formula; space group; method; result; measured
PSe₃Cl; P2₁, #4; r2SCAN+rVV10 shifted to the HSE06 gap; "refractive index at 589 nm (at 18° from c) 2.23; refractive index at 589 nm (along b) 2.37; refractive index at 589 nm (at 27° from a) 3.11"; -
Rh-Ir compound Rh₄Ir₅; I4/mmm, #139; r²SCAN; "plasma frequency 7.84 eV; rms Fermi velocity 5.78 ×10⁵ m/s; resistivity times mean free path 4.99 ×10⁻¹⁶ Ω m²; lowest plasma frequency 7.83 eV; highest plasma frequency 7.85 eV; resistivity times mean free path along best axis 4.90 ×10⁻¹⁶ Ω m²"; -
Er-Pt compound ErPt₂; Fd-3m, #227; r²SCAN; "reflectance (450 nm) 65 %; reflectance (550 nm) 62 %; reflectance (633 nm) 49 %; reflectance (650 nm) 47 %"; -
La2Ni3; Immm; r²SCAN; volume 19.0 Å³ per atom; La2Ni3 (Cmce): volume = 19.68 Å³/atom (diffraction)